Benchmark for CsLu2Cu3Se5 (Cmcm)

Volume
- calculated, r²SCAN+rVV10: 22.6 Å³/atom
- calculated, DFT-r2SCAN: 23.07 Å³/atom
- expt.: 23.17 Å³/atom (diffraction)